Y2PtAg (Amm2); PET-OMat-S (machine-learned potential); V/N 23.5 Å3/atom
N9Sb (R-3); r2SCAN+D3(BJ); V/N 14.2 Å3/atom
YbCo2 (I41/amd); r2SCAN; net magnetization 0.98 μB/atom
CoHfRh2 (P4/mmm); PBEsol; near-Fermi-level density of states (DOS, window half-width ≈ 0.2 eV) 1.151 states/eV per atom; mean carrier speed at the Fermi energy 3.225 10⁵ m/s; spin polarisation near the Fermi level -22.17 %; modulus of rigidity (Hill average) 112.5 GPa; aggregate Young's modulus Y (VRH) 289.7 GPa; c11 311.5 GPa
AlIn2Sb3 (C2221); HSE12; calculated band gap 1.13 eV
ordered W0.5Mo0.5Se2 (Cm); r2SCAN+D3(BJ) (remark: without LO-TO splitting); highest Γ-point phonon frequency 342 cm-1
AgS2Y (C2/m); WC (remark: doubtful: it includes the strain energy of another functional's geometry); heat of formation -1.37 eV per atom
Y3PdAg2 (P-3m1); r2SCAN (remark: doubtful); ab-plane unscreened plasma frequency 4.898 eV
AlMoZn2 (P4/mmm); HSE06; near-Fermi-level density of states (DOS, window half-width ≈ 0.2 eV) 0.409 states/eV per atom; mean carrier speed at the Fermi energy 4.932 10⁵ m/s; modulus of rigidity (Hill average) 79.01 GPa; aggregate Young's modulus Y (VRH) 200.7 GPa; c11 213.3 GPa; c12 112.1 GPa
CuF6Pt (R-3), uniaxial [0001] strain of +2%; PBEsol; near-Fermi-level density of states (DOS, window half-width ≈ 0.2 eV) 0.680 states/eV per atom; spin polarisation near the Fermi level -99.85 %; highest spin magnetic moment among all atomic sites 0.658 μ_B; strain energy per atom 0.745 meV atom⁻¹; uniaxial stress (tension positive) 1.063 GPa
CuInO8W2 (C2/c); HSE06; V/N 11.8 Å3/atom; vs experiment: volume = 11.68 Å³/atom (diffraction)
CuO (P42/mmc); PET-MAD-S 1.6 (machine-learned potential); V/N 10.7 Å3/atom; vs experiment: CuO (C2/c): volume = 9.85 Å³/atom (diffraction)